DFT results

Compound  Space group  Case  Functional  Remark  Result  observed
ScSi2TaO8  I-4m2  neutral Ta vacancy, 48-atom cell  DFT-LDA  doubtful  net spin moment of the cell 4.996 μB  -
MoSSe  Cm  two-dimensional (2D) nanosheet, 1 layer  r²SCAN+D3(BJ)  -  mean distance to the nearest neighbour 2.441 Å; height between the outermost atoms 3.386 Å; lattice constant a 6.471 Å; lattice constant b 11.21 Å  -
Hf2RuNi  P4/mmm  -  PET-OMat-S (machine-learned potential)  -  formation energy -0.58 eV per atom  -
ZnGeN2 (11-20)  R3m  9.5 Å film  GGA-PBEsol  -  ionization energy 5.38 eV  -
TiSiO4  C2  Zr_Ti defect, 1 in 6  SevenNet-0 (machine-learned potential)  -  substitution energy -0.04 eV  -
In3GaSe2S2  P3m1  -  HSE06@PBE  -  calculated widest gap near the Fermi level 1.117 eV; calculated gap between filled and empty levels 1.117 eV  -
beta-Ge3N4  P63/m  (0001) surface, 4.7 Å film  HSE06+D3(BJ)  -  calculated band gap 1.31 eV  -
LaIrP  I41md  As substituting for P, 1 in 10  GGA-PBEsol  -  lattice constant a 4.126 Å; lattice constant c 14.26 Å; mean distance from the doped site to its 3 nearest neighbours 2.509 Å; change in volume per atom 0.758 %  -
HgSnCO  R3m  -  PBE0  -  calculated widest gap near the Fermi level 1.018 eV; calculated gap between filled and empty levels 1.018 eV  -
Sn2Ge3Se2Te2S  Cm  -  GGA-PBEsol  -  density 5.904 g/cm³; mean distance to the nearest neighbour 2.696 Å; lattice constant a 20.98 Å; lattice constant b 4.087 Å; lattice constant c 6.002 Å; β of the conventional cell 100.2 °  -
HfZrSi2O8  I-4m2  B_Si defect (site 2 of 2), 1 in 8  GGA-PBE  -  net spin moment of the cell 0.999 μB; largest spin moment on one atom 0.174 μB  -
ZrTi2N3  P-3m1  -  GGA-PBE  -  density of states within about 0.4 eV of the Fermi level 0.391 states/eV per atom  -
MnPS3  C2/m  -  rev-vdW-DF2  -  lattice constant a 5.995 Å; lattice constant b 10.40 Å; lattice constant c 6.695 Å  a = 6.08 Å (on the paper's own axes)
BaCa2Sb2 (11-20)  P-3m1  10.2 Å film  GGA-PBEsol  -  ionization energy 3.35 eV  -
AlInB2N4  Cm  -  GGA-PBEsol  -  electron effective mass 0.29 electron masses  -
spinel ZnGa2O4  Fd-3m  -  MACE-MPA-0 (machine-learned potential)  -  volume 10.8 Å³ per atom  -
BaNCSCl (010)  P21/m  6.9 Å film  GGA-PBE  -  electron affinity 1.62 eV  -
hcp Cs (0001)  -  4.4 Å film  r²SCAN+D3(BJ)  -  density of states within about 0.2 eV of the Fermi level 1.025 states/eV per atom  -
InGa4As5 (11-20)  R3m  8.1 Å film  r2SCAN meta-GGA  doubtful: it includes the strain energy of another functional's geometry  surface energy 0.63 J/m²  -
Mo3SeS2Te3  -  two-dimensional (2D) nanosheet  rSCAN  -  hole mass (harmonic mean over directions) 8.822 m_e  -
ScInGa2Al4O12  Pm  -  mBJ  doubtful  hole mass (harmonic mean over directions) 4.044 m_e  -
TaNb3Al12  Pmmm  Ti substituting for Nb (site 2 of 2), 1 in 6  GGA-PBE  -  density of states within about 0.4 eV of the Fermi level 0.208 states/eV per atom  -
TaMoS2Se2  P3m1  Al_Mo defect, 1 in 4  PBE+D3(BJ)  -  lattice constant a 3.323 Å; lattice constant c 12.27 Å; mean distance from the doped site to its 6 nearest neighbours 2.506 Å; change in volume per atom 1.592 %  -
Co2HfSi2  I4/mmm  -  GGA-PBEsol  -  volume 13.0 Å³ per atom  -